fcc Ti by CHGNet 0.3.0 (machine-learned potential) -> volume 17 Å³/atom [experiment: Ti (P63/mmc): volume 17.66 Å³/atom (diffraction)]
SrCl2 (100) surface (Pnnm, No. 58), 13.2 Å film by DFT (r2SCAN) -> mean distance to the nearest neighbour 2.857 Å, distance between the film's outermost nuclei 12.06 Å, shortest distance between two atoms 2.812 Å